First-principles data

According to DFT-PBEsol, the (100) facet of cadmium polonide (CdPo) (space group Pnnm, no. 58) has a surface formation energy of 0.1 J/m². According to DFT-r2SCAN, Li<sub>5</sub>Fe<sub>4</sub>Co<sub>2</sub>As<sub>6</sub> (space group Pmm2, no. 25) has a formation enthalpy of -0.4 eV per atom. According to DFT-r2SCAN, SrInAlO<sub>4</sub> (space group P2<sub>1</sub>2<sub>1</sub>2<sub>1</sub>, no. 19) has a theoretical E<sub>gap</sub> of 3.1 eV. According to r2SCAN+rVV10, CrZr2AsSe4 (space group C2/m) has a formation enthalpy of -1.2 eV per atom. At the r2SCAN+U level, La7LuCu6O21 (space group R-3) shows a net spin moment of 0.0 μ_B/atom. At the r2SCAN+rVV10 level, Cs10MnGa9O20(OH)4 (space group P1) shows a bulk elastic modulus of 39 GPa. At the DFT-r2SCAN level, WRe<sub>2</sub>C<sub>2</sub> (space group P6<sub>3</sub>/mmc, no. 194) shows a net spin moment of 0.0 μ_B/atom. At the r2SCAN+rVV10 level, germanium(IV) sulfide (GeS<sub>2</sub>) (space group Pca2<sub>1</sub>, no. 29) shows a formation enthalpy of -0.1 eV per atom. As measured, GeS2 (phase not stated) has a formation enthalpy of -125.4 kJ/mol (298 K). At the r2SCAN+U level, AgCoF<sub>5</sub> (space group C2/c, no. 15) shows a crystal density of 4.55 g/cm³ and a signed distance to the hull of all other phases (positive above) of 5 meV atom⁻¹. According to r2SCAN+U+rVV10, Cs<sub>2</sub>NaMoCl<sub>6</sub> double perovskite (space group Fm-3m, no. 225) has a net spin moment of 0.0 μ_B/atom. According to r2SCAN+rVV10, millerite (nickel monosulfide) (space group R3m, no. 160) (remark: the magnetic order is undecided) has a max. atomic moment of 0.43 Bohr magnetons, a magnetization of 0.00 T, a magnitude of the spin polarization at the Fermi level of 0.00 % and a FM stabilisation energy against the most favourable competing order of -0.8 meV per magnetic atom. As measured, NiS (B8, P63/mmc) has an ordered moment of 1.5 μB (for Ni, 0 K). At the DFT-r2SCAN level, Cu2Sb-type manganese aluminum germanide(111) shows a WF of 4.5 eV. At the DFT-PBEsol level, MoMn (space group Fd-3m, no. 227) shows a formation enthalpy of 0.1 eV per atom. At the r2SCAN+rVV10 level, VSbP (space group Pmn2<sub>1</sub>, no. 31) shows a volume of 20 Å³ per atom. According to r2SCAN+DMFT at 600 K with a fixed double counting, paramagnetic, HfRh<sub>2</sub>Sn<sub>2</sub> (space group Pmmn, no. 59) has a band gap of the paramagnetic state from DMFT of 0.0 eV, a m*/m<sub>DFT</sub> from DMFT of 1.08, a linear specific-heat coefficient γ (DMFT, per f.u.) of 5.0 mJ/(mol K²), a largest equal-time local moment along one axis in DMFT of 1.16 Bohr magnetons and a largest long-time local moment (z component, paramagnetic DMFT) of 0.09 Bohr magnetons. According to AFQMC on the volume (with the RPA's size correction), alpha-aluminium oxide has an AFQMC equilibrium volume of 8.57 Å³ per atom, a relative AFQMC correction to the equilibrium volume of 0.8 % and an AFQMC bulk modulus of 249 GPa. When it is measured, the volume is 8.47 Å³/atom (diffraction) and the bulk modulus is 252 GPa (corundum).